Calculated properties

crystal, space group, case, functional, remark, result, experiment
ZrWV4, F-43m, -, HSE, -, enthalpy of formation 0.0 eV atom⁻¹, -
ScAuGe, F-43m, -0.8% strain applied along the [111] axis, evGW0@r2SCAN, -, theoretical min. direct gap 0.985 eV, -
MnFeAl2, P4/mmm, "(100) in-plane biaxial strain of +2%, no out-of-plane cell relaxation", GGA-PBEsol, -, lowest ω_opt(Γ) (< 0 if imaginary) 201.4 cm⁻¹, -
NaLiSe, P4_2/mmc, -, GGA-PBEsol, -, average electron effective mass 0.25 mₑ, -
YAuOS, R-3m, -, r²SCAN, -, volumetric mass density 7.945 g/cm3; mean nearest-neighbour (NN) spacing 2.437 Å; lattice parameter a 3.841 Å; lattice constant c 32.78 Å; average distance from the Au site to its 7 nearest neighbors 2.764 Å, -
NaBe4Sb3, R-3m, -, r²SCAN, -, mean density of states in a window of roughly ±0.2 eV centred on E_F 0.083 states/eV per atom, -
L12 Au3Ni, -, -, MACE-MPA-0 (machine-learned potential), -, enthalpy of formation 0.1 eV atom⁻¹, -
Mn4Co4BiSb3, P-43m, in the unit cell of Mn4Rh4BiSb3, GGA-PBEsol, -, mean density of states in a window of roughly ±0.4 eV centred on E_F 0.852 states/eV per atom; spin polarization around the Fermi energy 49.61 %; largest on-site spin moment 3.646 Bohr magnetons, -
Cu3As, Pm-3m, -, WC, -, theoretical min. direct gap 0.743 eV, -
germanium, -, -, r2SCAN-L, -, volume per atom 23 A^3/atom, "volume = 22.64 Å³/atom (298 K, diffraction)"
ε-dititanium nitride, P4_2/mnm, "ε = +1.5% along [110], all other strain components zero", HSE, -, lowest ω_opt(Γ) (< 0 if imaginary) 70.59 cm⁻¹, -
RbTl2TaO4, Cm, -, HSE, -, volumetric mass density 6.618 g/cm3; mean nearest-neighbour (NN) spacing 2.124 Å; lattice parameter a 10.75 Å; lattice constant b 6.537 Å; lattice constant c 6.163 Å; conventional-cell β 121.1 degrees, -
MgScCu4, F-43m, -2% strain applied along the [111] axis, r²SCAN, without LO-TO splitting, highest Γ-point phonon frequency 309 cm⁻¹, -
CaLa2Ru, R-3m, -, PET-OMat-S (machine-learned potential), -, lowest ω_opt(Γ) (< 0 if imaginary) 37.87 cm⁻¹, -
Hf6PtAl2, P-62m, -2% biaxial strain parallel to (11-20), SevenNet-0 (machine-learned potential), -, volume per atom 20 A^3/atom, -
Sc3As2, R-3m, -, optB88-vdW, -, volume per atom 23 A^3/atom, Sc3As2 (Pnma): volume = 20.49 Å³/atom (diffraction)